First-principles data

Crystal & Space group & Case & Functional & Remark & Result & experiment \\
\hline
Ti$_4$CoPd & P4/mmm & - & r2SCAN meta-GGA & - & lowest zone-center optical phonon frequency (negative if imaginary) 111.6 cm^-1 & - \\
Sc$_2$In$_3$AlN$_6$ & Cmmm & - & HSE06 hybrid DFT & - & crystal density 6.574 g cm⁻³; mean nearest-neighbour distance 2.176 angstrom; unit-cell parameter a 4.520 angstrom; length of lattice vector b 13.50 angstrom; c lattice constant 4.517 angstrom; ⟨d$_{NN}$⟩ (In site, 6-fold coordination) 2.291 angstrom & - \\
Ca$_6$AgAuGa$_4$ & I4/mmm & - & DFT (PBEsol) & - & formation energy per atom -0.48 eV atom⁻¹ & - \\
α-AgAlO$_2$ & - & ε$_{biax}$ = -1.6% in the (0001) plane & r2SCAN0 & - & calculated VBM–CBM gap 3.83 eV & unstrained AgAlO2 (R-3m): optical gap = 3.6 eV (powder, diffuse reflectance) \\
CaMgBiH & P4/nmm & - & SevenNet-l3i5 (machine-learned potential) & - & volume per atom 22.8 Å³/atom & - \\
CaCdGe & P4/nmm & - & PET-OMat-S (machine-learned potential) & - & elastic constant C$_{44}$ 26.81 GPa; polycrystalline Poisson's ratio ν (Hill average) 0.257; v$_L$ (polycrystal) 4.005 km s⁻¹; transverse sound velocity v$_t$ of the polycrystalline aggregate 2.291 km s⁻¹; θ$_D$^el 261.3 K & - \\
Co4Al3Si & P4/mmm & - & DFT (PBEsol) & - & DOS within ~0.2 eV of E$_F$ 0.506 states/eV per atom; spin polarization P close to the Fermi level 21.63 %; G$_H$ 107.8 GPa; Young's modulus E in the Hill approximation 274.2 GPa; elastic constant C$_{11}$ 309.6 GPa; elastic constant C$_{12}$ 147.4 GPa & - \\
MgY$_3$S & Pm$\bar{3}$m & - & DFT-LDA & without LO-TO splitting & top zone-centre optical mode 418 cm^-1 & - \\
PdCuAl$_2$ & P4/mmm & - & DFT (PBEsol) & - & DOS within ~0.2 eV of E$_F$ 0.200 states/eV per atom; ⟨v$_F$⟩ 11.40 10⁵ m/s; G$_H$ 52.37 GPa; Young's modulus E in the Hill approximation 141.0 GPa; elastic constant C$_{11}$ 254.7 GPa; elastic constant C$_{12}$ 61.43 GPa & - \\
Al$_2$SiGeTe$_6$ & Cm & - & TASK & - & electron effective mass m* 0.52 m₀ & - \\
HfSeTe & P3m1 & pressurized to 4.5 GPa & HSE06 hybrid DFT & - & DOS within ~0.2 eV of E$_F$ 0.103 states/eV per atom & - \\
MgZn$_3$S$_2$Te$_2$ & R3m & - & PET-OMAD-S+D3(BJ) (machine-learned potential) & - & lowest zone-center optical phonon frequency (negative if imaginary) 23.76 cm^-1; average lattice thermal conductivity at 300 K 3.064 W/(m K); κ$_{ph}$(300 K) perpendicular to the c axis 3.829 W/(m K); lattice thermal conductivity parallel to c (300 K) 1.534 W/(m K); average κ$_L$ at 300 K (isotopically pure) 3.131 W/(m K) & - \\
VSb$_2$ & I4/mcm & ε$_{biax}$ = -1% in the (110) plane & PET-OMat-S (machine-learned potential) & - & volume per atom 20.1 Å³/atom & unstrained VSb2 (I4/mcm): volume = 20.18 Å³/atom (293 K, diffraction) \\
YPdHgGe2 & F222 & - & LAK & - & calculated VBM–CBM gap 0.00 eV & - \\
CaZrCo2 & P4/mmm & on the lattice of CaZrIr2 & HLE17 & doubtful & ⟨v$_F$⟩ 3.985 10⁵ m/s & - \\
Mg$_2$RuGa$_3$ & R$\bar{3}$m & - & DFT (PBEsol) & - & unit-cell parameter a 5.231 angstrom; c lattice constant 12.37 angstrom; crystal density 6.101 g cm⁻³; mean nearest-neighbour distance 2.680 angstrom & - \\